We ran DFT (PBE) on Ni2InSb (Immm, orthorhombic) (under an applied pressure of 4 GPa) and found that its a is 4.480 Å, its b-axis lattice constant is 4.481 Å, its lattice constant c is 6.340 Å, its density ρ is 9.237 g/cc, its nearest-neighbor distance averaged over all atoms is 2.744 Å and its shortest Ni–X distance (X in the first shell) is 2.744 Å.

We ran r2SCAN+rVV10 on 1T-PtS2 and found that its a is 3.555 Å, its lattice constant c is 5.127 Å, its density ρ is 7.671 g/cc and its nearest-neighbor distance averaged over all atoms is 2.390 Å. In experiments on PtS2 (P-3m1), a = 3.543, c = 5.039 Å (Cd(OH)2 type, 293 K, X-ray powder diffraction) and the density is 7.66 g/cm³ (298 K).

We ran DFT (PBEsol) on PtNi3GeSi (P3m1, trigonal) and found that its a is 3.936 Å, its lattice constant c is 11.18 Å, its density ρ is 10.45 g/cc and its nearest-neighbor distance averaged over all atoms is 2.358 Å.

When CrTi2TaC4 (Cmmm) (-1% uniaxial strain along [001]) is calculated with DFT (PBE), the a is 6.097 Å, the b-axis lattice constant is 8.647 Å, the lattice constant c is 3.042 Å, the density ρ is 7.801 g/cc, the nearest-neighbor distance averaged over all atoms is 2.138 Å and the shortest Cr–X distance (X in the first shell) is 2.114 Å.

We ran PBE+U on Sr5V3Fe2O15 (P-3m1, trigonal) and found that its a is 5.564 Å and its lattice constant c is 11.57 Å.

We ran DFT (PBEsol) on Cd3SeTe2 (Imm2, orthorhombic) (ε_biax = +2.25% in the (001) plane) and found that its a is 4.604 Å, its b-axis lattice constant is 13.80 Å, its lattice constant c is 6.136 Å, its density ρ is 5.720 g/cc, its nearest-neighbor distance averaged over all atoms is 2.710 Å and its shortest Se–X distance (X in the first shell) is 2.651 Å.

We ran DFT (PBE) on RhCo (P-3m1, trigonal) and found that its a is 2.642 Å, its lattice constant c is 12.64 Å, its density ρ is 10.55 g/cc, its nearest-neighbor distance averaged over all atoms is 2.546 Å and its minimum distance from Rh to any other atom is 2.600 Å.

We ran DFT (PBE) on Cd2SnMgO4 (Pmm2) (-0.8% biaxial strain in the (001) plane) and found that its a is 3.549 Å, its b-axis lattice constant is 7.409 Å, its lattice constant c is 4.974 Å, its density ρ is 5.482 g/cc, its nearest-neighbor distance averaged over all atoms is 2.086 Å and its shortest Sn–X distance (X in the first shell) is 2.183 Å.

When WSTe (R3m) (+1% biaxial strain in the (0001) plane) is calculated with PBE+D3(BJ), the a is 3.360 Å, the lattice constant c is 19.20 Å, the density ρ is 9.118 g/cc, the nearest-neighbor distance averaged over all atoms is 2.529 Å, the shortest S–X distance (X in the first shell) is 2.433 Å and the longest S–X distance (X = first-shell neighbor) is 2.433 Å.

When MnNiO2 (P2/m, monoclinic) is calculated with DFT (PBE), the a is 3.025 Å, the b-axis lattice constant is 3.089 Å, the lattice constant c is 4.296 Å, the density ρ is 6.025 g/cc, the nearest-neighbor distance averaged over all atoms is 2.148 Å and the lattice parameter β (conventional cell) is 90.55 degrees.

We ran DFT (PBEsol) on InGaP2 (P3m1, trigonal) ([11-20] axis strained uniaxially by +2%) and found that its a is 3.988 Å, its lattice constant c is 13.15 Å, its density ρ is 4.459 g/cc, its nearest-neighbor distance averaged over all atoms is 2.422 Å, its shortest P–X distance (X in the first shell) is 2.359 Å and its longest P–X distance (X = first-shell neighbor) is 2.549 Å.

We ran r2SCAN meta-GGA on CsSnI2Br perovskite (P4/mmm, tetragonal) (chemically ordered, P4/mmm) and found that its a is 6.241 Å, its lattice constant c is 5.810 Å, its density ρ is 4.295 g/cc and its nearest-neighbor distance averaged over all atoms is 3.263 Å.

We ran PBE+D3(BJ) on HfSnSSe3 (P3m1, trigonal) (ε_biax = -3% in the (0001) plane) and found that its a is 3.630 Å, its lattice constant c is 12.25 Å, its density ρ is 6.727 g/cc, its nearest-neighbor distance averaged over all atoms is 2.624 Å, its shortest S–X distance (X in the first shell) is 2.529 Å and its longest S–X distance (X = first-shell neighbor) is 2.529 Å.

When SnGeBi2Te5 (R3m, rhombohedral) (ε_biax = -2.4% in the (0001) plane) is calculated with rev-vdW-DF2, the a is 4.247 Å, the lattice constant c is 55.72 Å, the density ρ is 7.139 g/cc, the nearest-neighbor distance averaged over all atoms is 3.010 Å, the shortest Te–X distance (X in the first shell) is 2.849 Å and the longest Te–X distance (X = first-shell neighbor) is 3.285 Å.

When Ba6AgIn (P-6m2, hexagonal) is calculated with DFT (PBEsol), the a is 8.030 Å, the density ρ is 5.229 g/cc and the longest In–X distance (X = first-shell neighbor) is 4.018 Å.

When CsLaCrO4 (P4/nmm, tetragonal) is calculated with PBE+U, the a is 3.960 Å and the lattice constant c is 14.50 Å.

When HgAl2Te4 (I-4) (at 1 GPa) is calculated with DFT (PBEsol), the a is 6.053 Å, the lattice constant c is 11.70 Å, the density ρ is 5.925 g/cc, the nearest-neighbor distance averaged over all atoms is 2.647 Å, the shortest Te–X distance (X in the first shell) is 2.619 Å and the longest Te–X distance (X = first-shell neighbor) is 2.802 Å. As measured, HgAl2Te4 (defect chalcopyrite (uncertain), I-4) at ambient pressure has a = 6.004, c = 12.11 Å (298 K). As measured, HgAl2Te4 (defect chalcopyrite, I-4) at ambient pressure has a density of 5.81 g/cm³ (structure assignment marked uncertain).

We ran DFT (PBEsol) on MgZn2O3 (C2/m, monoclinic) ([100] axis strained uniaxially by +0.8%) and found that its a is 15.74 Å, its b-axis lattice constant is 3.011 Å, its lattice constant c is 5.189 Å, its density ρ is 5.823 g/cc, its nearest-neighbor distance averaged over all atoms is 2.111 Å and its shortest Mg–X distance (X in the first shell) is 2.100 Å.

We ran DFT (PBEsol) on δ2-MoN and found that its a is 2.833 Å, its lattice constant c is 5.639 Å, its density ρ is 9.317 g/cc and its nearest-neighbor distance averaged over all atoms is 2.159 Å. Experiment gives MoN (hexagonal) a density of 9.2 g/cm³ (298 K).

When Cd2SSe (P4/mmm, tetragonal) (initial space group P4/mmm) is calculated with DFT (PBEsol), the a is 3.907 Å, the lattice constant c is 5.528 Å, the density ρ is 6.609 g/cc, the nearest-neighbor distance averaged over all atoms is 2.763 Å and the minimum distance from Cd to any other atom is 2.763 Å.

When Y5V2O12 (C2/m, monoclinic) is calculated with PBE+U, the a is 12.22 Å, the b-axis lattice constant is 5.783 Å, the lattice constant c is 7.323 Å and the lattice parameter β (conventional cell) is 107.5 degrees.

When BaV2Nb2O9 (Cmc21, orthorhombic) is calculated with PBE+U, the a is 26.76 Å, the b-axis lattice constant is 5.776 Å and the lattice constant c is 5.675 Å.

When TeO2 (P43212, tetragonal) (ε_biax = -0.8% in the (001) plane) is calculated with DFT (PBE), the a is 4.936 Å, the lattice constant c is 7.648 Å, the density ρ is 5.689 g/cc, the nearest-neighbor distance averaged over all atoms is 1.914 Å, the shortest O–X distance (X in the first shell) is 1.914 Å and the longest O–X distance (X = first-shell neighbor) is 1.914 Å. When unstrained TeO2 (paratellurite, P41212) is measured, a = 4.796, c = 7.626 Å (single crystal) and the density is 6 g/cm³ (293 K).

We ran rev-vdW-DF2 on Sc2Ge2Te5 (P-3m1, trigonal) (ε_biax = -0.8% in the (0001) plane) and found that its a is 4.136 Å, its lattice constant c is 17.16 Å, its density ρ is 5.705 g/cc, its nearest-neighbor distance averaged over all atoms is 2.909 Å, its shortest Sc–X distance (X in the first shell) is 2.837 Å and its longest Sc–X distance (X = first-shell neighbor) is 3.056 Å.

We ran DFT (PBE) on PdAuAgSb (R-3m) (at 5 GPa) and found that its a is 4.663 Å, its lattice constant c is 22.98 Å, its density ρ is 12.27 g/cc, its nearest-neighbor distance averaged over all atoms is 2.847 Å and its average Sb-site bond length (8 nearest neighbors) is 2.861 Å.

When Sc3AlN4 (Cmmm) (-1.6% biaxial strain in the (001) plane) is calculated with DFT (PBEsol), the a is 6.075 Å, the b-axis lattice constant is 8.663 Å, the lattice constant c is 3.125 Å, the density ρ is 4.400 g/cc, the nearest-neighbor distance averaged over all atoms is 2.146 Å and the shortest Sc–X distance (X in the first shell) is 2.167 Å.

When α-CdSO4 is calculated with DFT (PBE), the a is 6.571 Å, the b-axis lattice constant is 4.870 Å, the lattice constant c is 4.898 Å, the density ρ is 4.418 g/cc, the nearest-neighbor distance averaged over all atoms is 1.624 Å and the shortest O–X distance (X in the first shell) is 1.483 Å. In the lab, it shows a = 6.558, b = 4.698, c = 4.719 Å (diffraction, on the paper's own axes) and a density of 4.69 g/cm³ (orthorhombic, 298 K).

We ran DFT (PBEsol) on spinel NiIn2S4 and found that its a is 10.37 Å, its density ρ is 4.963 g/cc, its nearest-neighbor distance averaged over all atoms is 2.325 Å, its shortest S–X distance (X in the first shell) is 2.210 Å and its longest S–X distance (X = first-shell neighbor) is 2.210 Å. In experiments on it, a = 10.464 Å (spinel) and the density is 4.71 g/cm³ (spinel, 298 K).

When SnSSe (R3m, rhombohedral) ([1-100] axis strained uniaxially by -1.6%) is calculated with DFT (PBEsol), the a is 7.420 Å, the lattice constant c is 18.36 Å, the density ρ is 5.174 g/cc, the nearest-neighbor distance averaged over all atoms is 2.614 Å, the shortest Sn–X distance (X in the first shell) is 2.570 Å and the longest Sn–X distance (X = first-shell neighbor) is 2.712 Å.

When CoAgCu2 (C2/m) is calculated with DFT (PBE), the a is 8.665 Å, the b-axis lattice constant is 2.626 Å, the lattice constant c is 4.742 Å, the density ρ is 9.162 g/cc, the nearest-neighbor distance averaged over all atoms is 2.580 Å and the lattice parameter β (conventional cell) is 99.17 degrees.

When Pb3WO5BrCl (Cmcm, orthorhombic) is calculated with r2SCAN meta-GGA, the a is 5.650 Å, the b-axis lattice constant is 13.29 Å, the lattice constant c is 11.19 Å, the density ρ is 7.907 g/cc, the nearest-neighbor distance averaged over all atoms is 2.245 Å and the shortest Br–X distance (X in the first shell) is 3.110 Å.

We ran PBE+U on LiYMn3O8 (P3m1, trigonal) and found that its a is 5.815 Å and its lattice constant c is 4.929 Å.